How well do first-principles methods describe C12H6O3 (C2/c)?

Volume
- calculated, r2SCAN+rVV10: 9.55 Å³/atom
- experiment: 10.12 Å³/atom (200 K, diffraction)